| Formula | Symmetry | System | lab value | Theory | Remark | Result |
|---|---|---|---|---|---|---|
| Pb2CO2 | I-4m2, No. 119 | - | - | PBE+D3(BJ) | doubtful | lattice constant c 12.15 Å |
| Ge5SiN8 | R-3m, No. 166 | (10-10)-plane biaxial strain: +2% | - | DFT-PBEsol | - | lattice constant c 14.38 Å; density 5.993 g/cm³; mean distance to the nearest neighbour 1.927 Å; shortest distance from Ge to its first shell of neighbours 1.902 Å; longest distance from Ge to its first shell of neighbours 2.025 Å; strain normal to the (10-10) plane -0.874 % |
| potassium cobalt fluoride | P4/mmm, No. 123 | uniaxially strained by -1% along [100] | unstrained KCoF3 (cubic perovskite, Pm-3m): density = 3.821 g/cm³ (298 K, X-ray density) | DFT-PBEsol | - | lattice constant c 4.069 Å; density 3.969 g/cm³; mean distance to the nearest neighbour 2.167 Å; shortest distance from K to its first shell of neighbours 2.823 Å; longest distance from K to its first shell of neighbours 2.861 Å; mean transverse strain 0.336 % |
| In3AsSb2 | I-4m2, No. 119 | (100)-plane biaxial strain: +1.5% | - | DFT-PBEsol | - | lattice constant c 19.35 Å; density 5.544 g/cm³; mean distance to the nearest neighbour 2.757 Å; shortest distance from As to its first shell of neighbours 2.691 Å; longest distance from As to its first shell of neighbours 2.712 Å; strain normal to the (100) plane -1.036 % |
| Sr2HfTiO6 | P4/mmm, No. 123 | uniaxially strained by -3% along [100] | - | DFT-PBEsol | - | lattice constant c 4.039 Å; density 6.556 g/cm³; mean distance to the nearest neighbour 2.114 Å; shortest distance from Hf to its first shell of neighbours 2.020 Å; longest distance from Hf to its first shell of neighbours 2.030 Å; mean transverse strain 0.819 % |
| copper aluminum oxide | P4/mmm, No. 123 | - | - | PBE+D3(BJ) | doubtful | lattice constant c 3.220 Å |
| Be2TaVC2 | P-6m2, No. 187 | (10-10)-plane biaxial strain: +1.5% | - | DFT-PBEsol | - | lattice constant c 6.356 Å; density 8.681 g/cm³; mean distance to the nearest neighbour 1.962 Å; shortest distance from V to its first shell of neighbours 2.306 Å; longest distance from V to its first shell of neighbours 2.407 Å; strain normal to the (10-10) plane -0.902 % |
| AgLiClBr | P3m1, No. 156 | (10-10)-plane biaxial strain: +3% | - | DFT-PBE | - | lattice constant c 7.182 Å; density 3.546 g/cm³; mean distance to the nearest neighbour 2.538 Å; shortest distance from Li to its first shell of neighbours 2.466 Å; longest distance from Li to its first shell of neighbours 2.626 Å; strain normal to the (10-10) plane -3.894 % |
| Sr2Pd4As2SbP | P4mm, No. 99 | (100)-plane biaxial strain: +2.4% | - | DFT-r2SCAN | - | lattice constant c 10.76 Å; density 7.187 g/cm³; mean distance to the nearest neighbour 2.696 Å; shortest distance from Sb to its first shell of neighbours 2.669 Å; longest distance from Sb to its first shell of neighbours 2.822 Å; strain normal to the (100) plane -1.822 % |
| trigonal lithium niobate | - | (10-10)-plane biaxial strain: +1.6% | unstrained LiNbO3 (R3c): a = 5.15, c = 13.864 Å (single crystal, congruent composition, Li/Nb = 0.944), density = 4700 kg/m³, or 4.7 g/cm³ (single crystal, trigonal 3m) | DFT-PBEsol | - | lattice constant c 14.04 Å; density 4.572 g/cm³; mean distance to the nearest neighbour 1.918 Å; shortest distance from O to its first shell of neighbours 1.873 Å; longest distance from O to its first shell of neighbours 2.284 Å; strain normal to the (10-10) plane -0.989 % |
| CsPt2Se3 | R-3m | +2% biaxial strain in the (10-10) plane | - | DFT (LDA) | - | lattice constant c 20.90 Å; density 7.591 g/cm³; mean distance to the nearest neighbour 2.620 Å; shortest distance from Se to its first shell of neighbours 2.433 Å; longest distance from Se to its first shell of neighbours 2.517 Å; strain normal to the (10-10) plane -1.206 % |
| Al4As3Sb | R3m, No. 160 | (10-10)-plane biaxial strain: +3.6% | - | DFT-PBEsol | - | lattice constant c 41.65 Å; density 3.688 g/cm³; mean distance to the nearest neighbour 2.515 Å; shortest distance from Sb to its first shell of neighbours 2.604 Å; longest distance from Sb to its first shell of neighbours 2.725 Å; strain normal to the (10-10) plane -2.261 % |
| ScTlS2 | P63/mmc, No. 194 | (10-10)-plane biaxial strain: -1% | unstrained ScTlS2 (P63/mmc): a = 3.761, c = 14.942 Å (powder) | DFT-r2SCAN | - | lattice constant c 14.81 Å; density 5.683 g/cm³; mean distance to the nearest neighbour 2.734 Å; shortest distance from Tl to its first shell of neighbours 3.163 Å; longest distance from Tl to its first shell of neighbours 3.173 Å; strain normal to the (10-10) plane 0.676 % |
| Sc2MnO3S | P-6m2, No. 187 | - | - | DFT-PBEsol | doubtful | lattice constant c 10.94 Å |
| scandium chloride | R-3, No. 148 | (0001)-plane biaxial strain: +4.5% | unstrained ScCl3 (BiI3 type, R-3): a = 6.384, c = 17.78 Å | PBE+D3(BJ) | doubtful | lattice constant c 17.48 Å; strain normal to the (0001) plane -1.291 % |
| WMoO6 | P4mm, No. 99 | (001)-plane biaxial strain: -1.5% | - | DFT-PBE | doubtful | lattice constant c 4.168 Å; shortest distance from O to its first shell of neighbours 1.708 Å; strain normal to the (001) plane 2.506 % |
| NbZrO4 | P-4m2, No. 115 | (100)-plane biaxial strain: +0.5% | - | DFT-PBE | - | lattice constant c 5.200 Å; density 6.126 g/cm³; mean distance to the nearest neighbour 2.056 Å; shortest distance from Nb to its first shell of neighbours 2.038 Å; longest distance from Nb to its first shell of neighbours 2.048 Å; strain normal to the (100) plane -0.359 % |
| tetragonal SrSnO3 | I4/mcm | -3% biaxial strain in the (100) plane | unstrained SrSnO3 (perovskite, Pnma): density = 6.434 g/cm³ (from unit-cell volume) | DFT-r2SCAN | - | lattice constant c 7.993 Å; density 6.583 g/cm³; mean distance to the nearest neighbour 2.126 Å; shortest distance from Sn to its first shell of neighbours 1.998 Å; longest distance from Sn to its first shell of neighbours 2.054 Å; strain normal to the (100) plane 2.405 % |
| CoNiGeSi | P4mm, No. 99 | (100)-plane biaxial strain: +1.5% | - | DFT-PBEsol | - | lattice constant c 4.850 Å; density 7.587 g/cm³; mean distance to the nearest neighbour 2.369 Å; shortest distance from Co to its first shell of neighbours 2.361 Å; longest distance from Co to its first shell of neighbours 2.714 Å; strain normal to the (100) plane -2.494 % |
| rutile titanium dioxide | P42/mnm, No. 136 | (100)-plane biaxial strain: -0.75% | unstrained TiO2 (rutile, P42/mnm): a = 4.593, c = 2.961 Å, density = 4.25 g/cm³ | DFT-PBE | - | lattice constant c 2.942 Å; density 4.175 g/cm³; mean distance to the nearest neighbour 1.951 Å; shortest distance from O to its first shell of neighbours 1.951 Å; longest distance from O to its first shell of neighbours 2.004 Å; strain normal to the (100) plane 0.922 % |
| CaMg2Sb2 | P-3m1, No. 164 | (10-10)-plane biaxial strain: +2.4% | unstrained CaMg2Sb2 (Al2CaSi2 type, P-3m1): density = 3.95 g/cm³ (direct density measurement); unstrained CaMg2Sb2 (CaAl2Si2 type, trigonal, P-3m1): a = 4.66, c = 7.58 Å (literature diffraction) | DFT-PBEsol | - | lattice constant c 7.632 Å; density 3.849 g/cm³; mean distance to the nearest neighbour 2.917 Å; shortest distance from Ca to its first shell of neighbours 3.233 Å; longest distance from Ca to its first shell of neighbours 3.291 Å; strain normal to the (10-10) plane -1.519 % |
| TaNi3Cu3Ga | Pmmm | at 8 GPa | - | DFT-PBEsol | doubtful | lattice constant c 6.693 Å |
| calcium peroxide | I4/mmm, No. 139 | - | a = 3.54, c = 5.91 Å (C11) | DFT-r2SCAN | doubtful | lattice constant c 6.734 Å |
| InPS4 | I-4, No. 82 | (100)-plane biaxial strain: -0.75% | unstrained InPS4 (I-4): a = 5.6, c = 9.02 Å (structure determination); unstrained InPS4 (tetragonal, I-4): density = 3.16 g/cm³ | DFT-r2SCAN | - | lattice constant c 8.979 Å; density 3.070 g/cm³; mean distance to the nearest neighbour 2.123 Å; shortest distance from S to its first shell of neighbours 2.047 Å; longest distance from S to its first shell of neighbours 2.049 Å; strain normal to the (100) plane 0.512 % |